Calculated properties

[r2SCAN] MgZn2O3 [Cmc21], (010) surface, 17.0 Å film: surface formation energy = 1.1 J/m2
[r²SCAN+rVV10] orthorhombic ordered W0.5Mo0.5S2 [Pmmn]: calculated lowest direct bandgap = 1.566 eV [expt.: W0.5Mo0.5S2 (alloy, P63/mmc): smallest direct gap 1.85 eV (photoluminescence)]
[r2SCAN] monoclinic In3PAsSb [Cm], (010) slab, 4.4 Å thick: E_vac − E_VBM = 5.3 eV
[PBE] MoS2, atomically thin sheet: E_vac − E_VBM = 6.0 eV